Computed values

Ba₂TiSnO₆ (barium titanium tin oxide) (space group #123) / PBEsol / formation energy from the elements: -2.76 eV per atom
ordered Zr₀.₅Ti₀.₅O₂ (space group #7) / LAK (remark: doubtful: it includes the strain energy of another functional's geometry) / formation energy from the elements: -3.59 eV per atom [experimental value: ZrTiO4 (orthorhombic alpha-PbO2 type, disordered, Pbcn): formation enthalpy -2015 kJ/mol (powder, 298 K, oxide-melt solution calorimetry with tabulated oxide enthalpies)]
NbNiAl2 (space group I-4m2), (100) surface, 3.8 Å film / r²SCAN / work function: 3.96 eV
wurtzite BAs / MACE-MPA-0 (machine-learned potential) / volume per atom: 14.1 Å3/atom [experimental value: BAs (F-43m): volume 13.63 Å³/atom (diffraction)]
ordered Sn₀.₂₅Si₀.₂₅Ge₀.₅ (space group #160), C_Ge (next to 1 Si and 3 Sn), 6.25% C / LAK / average DOS within approximately ±0.4 eV of the Fermi level: 0.044 states/eV per atom
TiGeO₄ (0 1 0) (space group #65), 12.9 Å film / WC / E_vac − E_VBM: 7.72 eV
ordered Na₅InSe₁.₅S₂.₅ (space group #1) / vdW-DF-cx / formation energy from the elements: -1.16 eV per atom
La₂Pd₃PtGa₃Al₃ (space group #156) / PET-MAD-S 1.6 (machine-learned potential) / polycrystalline shear modulus in the Voigt-Reuss-Hill approximation: 53.72 GPa / isotropic Young's modulus in the Voigt–Reuss–Hill (VRH) scheme: 136.5 GPa / highest Γ-point phonon frequency of the simulation cell: 403.2 cm⁻¹ / excess enthalpy over a mechanical mixture of P6/mmm La₂Pd₄Ga₃Al₃ and P6/mmm La₂Pt₄Ga₃Al₃: -5.358 meV per atom
Zn₆S₅Se (space group #156), Br_S (site 5 of 5), 1 in 20 / LDA (remark: doubtful: it includes the strain energy of another functional's geometry) / ΔE_sub: 1.88 eV
RbAlO₂ (rubidium aluminum oxide) (space group #33), (1 0 0) slab, 8.5 Å film / r²SCAN (remark: doubtful: it includes the strain energy of another functional's geometry) / surface energy γ: 0.76 J m⁻²
χ-WCo₃, neutral v_W, 24-atom cell / r²SCAN / average DOS within approximately ±0.4 eV of the Fermi level: 0.767 states/eV per atom / spin polarisation of the electronic states near the Fermi level: -38.68 % / total spin magnetic moment of the cell: 13.03 Bohr magnetons / highest spin moment of any atom: 1.343 Bohr magnetons
Cd₂Ti₃O₈ (cadmium titanium oxide) (space group #166) / PBEsol / conduction-band effective mass: 0.47 m0
AlTaO4 (space group I41md) / HSE06@PBE / computed largest spacing between adjacent energy levels near the Fermi level: 4.597 eV / computed ε(lowest unoccupied) − ε(highest occupied): 4.597 eV
PbSnGeTe₄ (space group #160), sheet, 1 layer / rev-vdW-DF2 / computed E_gap: 0.00 eV
SrHfCO (space group #160), P_O, 1 in 7 / PBE (remark: doubtful) / total spin magnetic moment of the cell: 0.411 Bohr magnetons / highest spin moment of any atom: 0.044 Bohr magnetons
ordered Sn₀.₂₅Ge₀.₂₅Si₀.₅O₂ (space group #6), Al_Si (site 1 of 2), 25% Al / SCAN / computed largest spacing between adjacent energy levels near the Fermi level: 3.046 eV / computed ε(lowest unoccupied) − ε(highest occupied): 0.000 eV
Hf₂N₂O (space group #8) / PBE / computed E_gap: 1.94 eV
ordered SnS₁.₅Se₀.₅ (space group #26) / HSE03 / computed E_gap: 1.25 eV
HfSeTe (space group #156), sheet, 1 layer / r2SCAN+rVV10 / computed E_gap: 0.00 eV
perovskite KZnF₃ (space group #221), neutral v_Zn, 35-atom cell / PBEsol (remark: doubtful) / total spin magnetic moment of the cell: 0.445 Bohr magnetons / highest spin moment of any atom: 0.023 Bohr magnetons
SnPtS2Se2 (space group Pm) / PET-OMat-S+D3(BJ) (machine-learned potential) (remark: without LO-TO splitting) / highest phonon wavenumber at q = 0 (without LO–TO splitting): 310 cm⁻¹
ordered In₀.₄Ga₀.₄Al₀.₂P (112̄0) (space group #160), 6.0 Å film / PBEsol / conduction band minimum below the vacuum level: 4.93 eV
Sr₂TiMoO₆ (strontium titanium molybdenum oxide) (space group #87), Al_Ti, 1 in 4 / PBEsol / average DOS within approximately ±0.4 eV of the Fermi level: 0.319 states/eV per atom
NbSi₂ (niobium silicide), (0001) film, about 9 Å thick / LDA / average DOS within approximately ±0.2 eV of the Fermi level: 0.772 states/eV per atom